Calculated properties

At the DFT-r2SCAN level, Th$_4$Ge$_3$ (I$\bar{4}$3d) shows a shear modulus of 38.8 GPa and a Young's modulus of 101 GPa. At the DFT-r2SCAN level, SmAgS$_2$ (I4$_1$md) shows a volume of 23.1 Å³/atom. According to G0W0@r2SCAN, with the vacuum from r2SCAN, a (010)-oriented surface of MgAlGeN$_3$ (Cc) has an ionisation energy by G0W0 at the most stable face of 7.01 eV and an electron affinity by G0W0 at the most stable face of 1.89 eV. At the DFT-r2SCAN level, CaLu$_2$ZrSeS$_5$ (Cm) shows an electronic permittivity by r2SCAN of 5.87. At the DFT-r2SCAN level, Pb$_3$Sc$_4$O$_{12}$ (R3) shows a density of 7.01 g/cm³, an energy above competing phases of 31 meV/atom and a cohesive energy of 5.52 eV/atom. At the DFT-r2SCAN level, Nb$_{11}$VB$_{23}$H (P1) shows a density of 6.71 g/cm³, a cohesive energy of 6.84 eV/atom and a states at Fermi level of 0.282 per eV per atom. At the DFT-HSE06 level, potassium monosilicide (I4$_1$/acd) shows a calculated least direct gap of 2.01 eV. According to r2SCAN+rVV10, Cd$_2$TeS (R3m) has a volume of 29.6 Å³/atom. According to PBEsol ΔSCF, scaled to measurement, Li$_2$Ba$_2$Mg$_2$Al$_2$GeSiN$_8$ (P1) has an estimated energy of Ce³⁺'s lowest 4f-5d absorption of 2.36 eV. At the the study of a defect (r2SCAN, against HSE06's band edges) level, cadmium at the silver position (Cd$_{\mathrm{Ag}}$) in NaAgF$_2$ (R$\bar{3}$m) shows a defect's formation energy in mid-gap, under the growth that favours it of 0.82 eV. According to r2SCAN+rVV10, AgGa$_6$Br$_6$Cl$_5$ (P1) has a calculated least direct gap of 1.82 eV. At the r2SCAN+rVV10 level, molybdenum(IV) selenide (P$\bar{6}$m2) shows a net magnetic moment of 0.00 μB/atom. According to DFT-r2SCAN, β-gallia (C2/m) has a density of 5.93 g/cm³, an energy above competing phases of -335 meV/atom and a cohesive energy of 4.93 eV/atom. When it is measured, the density is 5.88 g/cm³ (β, X-ray density) and the cohesive energy is 4.94 eV per atom (heats of formation). According to DFT-HSE06, KBiO(SO$_4$) (P$\bar{1}$) has a calculated least direct gap of 5.02 eV and a calculated band gap with spin-orbit coupling of 4.51 eV. According to DFT-HSE06, caesium aluminate (Fd$\bar{3}$m) has a calculated least direct gap of 6.23 eV. At the DFT-r2SCAN level, a (10$\bar{1}$1)-oriented surface of Mn$_2$CoAs$_3$ (P6$_3$/mmc) shows a surface energy of 1.02 J/m2. At the DFT-r2SCAN level, Ta$_2$Os$_4$IrGeB$_2$ (P4/mbm) shows a density of 18.01 g/cm³, an energy above competing phases of 35 meV/atom, a cohesive energy of 7.59 eV/atom and a states at Fermi level of 0.23 per eV per atom. According to r2SCAN+rVV10, Cs$_2$InRhTe$_2$Se$_2$ (R$\bar{3}$m) has a density of 6.13 g/cm³, an energy above competing phases of 92 meV/atom and a cohesive energy of 3.42 eV/atom. At the r2SCAN+U, at the ground state's structure level, Sr$_2$Al$_2$O$_5$ (Ima2) shows an estimated depth of Ce³⁺'s 5d level below the conduction band of -0.44 eV. At the DFT-r2SCAN level, BC$_2$N (Cm) shows a bulk modulus of 137 GPa. Experiment gives BC2N (cubic) a bulk modulus of 282 GPa (298 K, extrapolated to zero pressure, X-ray diffraction compression). According to r2SCAN+rVV10, Li4CuGa2SbS8 (P-42m) has a bulk modulus of 51 GPa. According to the study of a defect (r2SCAN, against HSE06's band edges, with one trapped carrier's self-interaction removed), silicon at the phosphorus position (Si$_{\mathrm{P}}$) in ZnGaPS (R3m) has a defect's formation energy in mid-gap, under the growth that favours it of 0.65 eV. At the the study of adsorption in HSE06 (starting from r2SCAN's structures) level, a (111)-oriented surface of L12 Cu$_3$Au (Pm$\bar{3}$m) shows an adsorption energy of S by HSE06 of -0.91 eV. According to DFT-r2SCAN, Y$_2$CrO$_6$ (C2/c) has a shear modulus of 37 GPa and a Young's modulus of 101 GPa. According to the study of a defect (r2SCAN+rVV10, against HSE06's band edges), a potassium vacancy (V$_{\mathrm{K}}$) in K$_2$MgZnAs$_2$ (Ibam) has a defect's formation energy in mid-gap, under the growth that favours it of 0.13 eV. According to r2SCAN+rVV10, TlAgSe$_2$ (Pna2$_1$) has a shear modulus of 11 GPa and a Young's modulus of 29 GPa. According to DFT-HSE06, RbBa$_2$Hf$_2$TaO$_9$ (Cmcm) has a calculated least direct gap of 3.57 eV. At the DD-RSH-CAM with spin-orbit coupling level, SrNiTeO$_6$ (P312) shows a calculated excess of the least direct gap over the band gap by DD-RSH-CAM of 0.12 eV. According to DFT-r2SCAN, CePt$_4$Ga (Cmmm) has a volume of 18.1 Å³/atom. At the DFT-r2SCAN level, a (11$\bar{2}$0)-oriented surface of lithium metaarsenate (R3c) shows a surface energy of 0.83 J/m2. At the DFT-r2SCAN level, a (332)-oriented surface of Nb$_4$CoGa (P4/mcc) (ISPIN = 1) shows a surface energy of 2.51 J/m2. At the RPBE level, the (110) surface of Co2FeSi (F-43m) shows an adsorption energy of O by RPBE of -0.12 eV, an adsorption energy of C by RPBE of 1.59 eV and an adsorption energy of C less that of O by RPBE of 1.70 eV.